First-principles data

PBE+D3(BJ) predicts that Sb4S3Te3 [C2/m, #12] (+1.2% [001] uniaxial strain) has a strain-induced change in total energy of 0.641 meV/atom and a σ (uniaxial, tension positive) of 0.625 GPa.

LAK gives NbSTe [P-3m1, #164] a DOS near E_F (about ±0.2 eV) of 0.641 states/eV per atom.

HSE06@PBE predicts that AlGa2YN4 [P-42m, #111] has a theoretical bandgap of 2.68 eV.

EAM (force field) gives metallic silver [R-3m, #166] a volume per atom of 17.1 Å3/atom. Experimentally, Ag (Fm-3m) has a volume of 17.06 Å³/atom (diffraction).

PBEsol predicts that Co2PAs2Cl [P21] (+2.4% shear strain between [001] and [010]) (remark: doubtful: the average over energy may be far from the value at the Fermi level itself, and can even change the other way) has a DOS near E_F (about ±0.4 eV) of 0.356 states/eV per atom.

PBE predicts that a sheet of HfZrSe4 has a theoretical minimum vertical band gap of 0.529 eV.

rVV10 predicts that Au2CdSnO4 [P4mm] has a DOS near E_F (about ±0.2 eV) of 0.247 states/eV per atom.

LDA predicts that BiVCdO6 [P-1, #2] has a theoretical minimum vertical band gap of 0.681 eV.

SevenNet-l3i5 (machine-learned potential) predicts that Sn2ZrBa3O9 [P4/mmm, #123] has a Hill-averaged shear modulus G_H of 89.58 GPa, a Hill-averaged Young's modulus of 222.4 GPa, a ν_VRH of 0.241, an aggregate compressional wave velocity V_P of 6.327 km/s, a S-wave velocity of the polycrystalline material of 3.696 km/s and a Debye temperature from elastic constants of 495.6 K.

BLYP gives NbPb2ScO6 [Amm2, #38] (-1.5% equibiaxial strain in (001)) a harmonic mean of the directional hole effective masses of 0.611 m₀.

WC predicts that Al3GaO6 [Cm, #8] (+2% [100] uniaxial strain) has an effective mass of electrons of 0.34 m₀.

LDA gives CuGaRbAs2 [P-4m2, #115] (under 6 GPa) a volume per atom of 22.4 Å3/atom.